Computed values

[DFT (PBEsol)] rock-salt RbCl [Fm-3m]: volume = 35 Å³/atom [lab value: volume = 35.60 Å³/atom (diffraction)]
[SCAN] GaAlN2 [P3m1]: volume = 11 Å³/atom
[DFT (PBE)] tetragonal ordered AlSb0.5P0.5 [P-4m2]: volume = 25 Å³/atom
[PET-OMat-S (machine-learned potential)] hexagonal SnCu2Sb [P-6m2]: volume = 19 Å³/atom
[SCAN] LiTlGe [F-43m]: volume = 22 Å³/atom
[PW91] alpha-W: volume = 16 Å³/atom [lab value: volume = 15.85 Å³/atom (diffraction)]
[SevenNet-l3i5 (machine-learned potential)] cubic ScN, biaxially strained by +2.25% in the (001) plane: volume = 12 Å³/atom [lab value: unstrained ScN (Fm-3m): volume = 11.39 Å³/atom (diffraction)]
[optB88-vdW] tetragonal PbTiO3 [P4mm], biaxially strained by +2% in the (001) plane: volume = 13 Å³/atom [lab value: unstrained PbTiO3 (P4mm): volume = 12.63 Å³/atom (diffraction)]